Experiment gives unstrained GaPO4 (P3121) a volume of 12.60 Å³/atom (173 K, diffraction). With GGA-PBE, we obtain for alpha-GaPO4 (-0.5% strain applied along the [11-20] axis) a cell volume per atom of 13.6 A^3/atom. With GGA-PBEsol, we obtain for MoWGe2Si2 (space group No. 123) an electronic DOS in a window of about ±0.2 eV centered on the Fermi energy of 0.145 states/eV per atom, a polarization-averaged intraband plasma energy of 2.598 eV, an unscreened plasma energy in the basal plane of 2.378 eV, a Drude plasma energy ħω_p along the c axis of 2.990 eV, a (ρλ)_avg over directions of 46.29 10⁻¹⁶ Ω m² and a basal-plane ρλ of 53.39 10⁻¹⁶ Ω m². With GGA-PBE, we obtain for Sn2Cd3Pt3 (space group No. 25) (under biaxial strain of +1% in the (001) plane) a longest center-to-vertex distance in the Pt coordination polyhedron of 3.120 Å. Calculations on ScGa3O6 (space group No. 146) (at the lattice parameters of Ga3AlO6) with GFN1-xTB (tight binding) yield a B0 of 112 GPa. With GGA-PBEsol, we obtain for W2GaCuO8 (space group No. 15) (under biaxial strain of -2% in the (100) plane) a harmonic mean of the directional hole effective masses of 1.881 m_0, a ΔE vs. the undeformed cell of 7.611 meV atom⁻¹ and an avg. in-plane stress (+ = tension) of -5.428 GPa. With RPBE, we obtain for Cu3Ni (space group No. 25) (remark: doubtful) a Fermi-surface average of vF of 4.456 10⁵ m/s. With PBE+U, we obtain for IrVO4 (space group No. 109) a net spin moment of 0.29 μB per atom. Calculations on W4SSe7 (space group No. 8) (+1.5% strain applied along the [100] axis) with GFN1-xTB (tight binding) yield a ΔE vs. the undeformed cell of 0.817 meV atom⁻¹ and a uniaxial stress σ (positive in tension) of 0.884 GPa.